Calculated properties

| compound | symmetry | functional | volume per atom [Å³/atom] | lab value |
|---|---|---|---|---|
| trigonal TiO2 | P3221, #154 | MS2 | 18 | TiO2 (P42/mnm): volume 10.41 Å³/atom (diffraction) |
| hexagonal GeHfO4 | P63mc, #186 | MACE-MPA-0 (machine-learned potential) | 26 | GeHfO4 (I41/a): volume 10.34 Å³/atom (diffraction) |
| cubic BN | Fm-3m, #225 | GFN1-xTB (tight binding) | 5 | BN (F-43m): volume 5.91 Å³/atom (diffraction) |
| Si | - | AM05 | 20 | volume 20.02 Å³/atom (diffraction) |